First-principles data

LaOI (#129)
functional: HSE06@PBE
computed band gap: 5.13 eV
measured: band gap = 4.82 eV (powder, diffuse reflectance)

CoRu (#166), using the CoFe cell parameters
functional: SCAN
computed band gap: 0.00 eV

Ta₂VC₃ (#71), (100) in-plane biaxial strain of -2.4%
functional: rVV10
computed band gap: 0.00 eV

ScAu2 (P6/mmm), at 3 GPa
functional: LDA+U
computed band gap: 0.00 eV

HfWVC₃ (#164)
functional: optB88-vdW
computed band gap: 0.00 eV

LaCl₃ (#225)
functional: PBEsol+SOC
computed band gap: 2.37 eV
measured: LaCl3 (P63/m): band gap = 7.0 eV

ordered In₀.₂₅Ga₀.₂₅Al₀.₅P (#115)
functional: PW91
computed band gap: 1.60 eV

Al₅BN₆ (#156), 2.5 GPa
functional: rev-vdW-DF2
computed band gap: 4.33 eV

ScInN2 (R-3m), +3% biaxial strain in the (10-10) plane
functional: GGA-PBE
computed band gap: 1.33 eV

Li5PS4Cl2 (Amm2), +1.5% uniaxial strain along [010]
functional: GGA-PBE
computed band gap: 2.73 eV

ordered Cs₁.₅K₀.₅AgSb (#6), (001) in-plane biaxial strain of +3%
functional: PBE+D3
computed band gap: 1.04 eV

MgZn2O3 (P3m1), +3% biaxial strain in the (0001) plane
functional: HSE06@PBE
computed band gap: 2.93 eV
measured: MgZn2O3 (alloy, P63mc): band gap = 3.99 eV (film, optical transmission)